HSE run on Ba2Mg2Zn2B3As4N3 in P-1 finished: computed E_gap = 1.42 eV
HSE run on SnMo6S8 Chevrel phase finished: computed E_gap = 0.00 eV [lab value: band gap = 0 eV (a metal, no gap)]
TASK run on SiB6CP6 in R3m finished: computed E_gap = 0.00 eV
r²SCAN run on TiNbS in P4/nmm finished: computed E_gap = 0.00 eV
r²SCAN run on TiW3 in Fm-3m finished: computed E_gap = 0.00 eV
HSE run on alpha-NbPt3 finished: computed E_gap = 0.00 eV
r²SCAN run on In2Mo5O10 in C2/m, no spin finished: computed E_gap = 0.00 eV
HSE run on Pb16HgZr15O48 in R3 finished: computed E_gap = 2.36 eV